DFT results

Within GGA-PBE, Cs2HgSnS4 (Fddd) is found to have a volume of 37 Å³ per atom.

Within r²SCAN, beryllia (P42/mnm, No. 136) is found to have a volume of 7 Å³ per atom. Experiment gives it a volume of 6.97 Å³/atom (diffraction).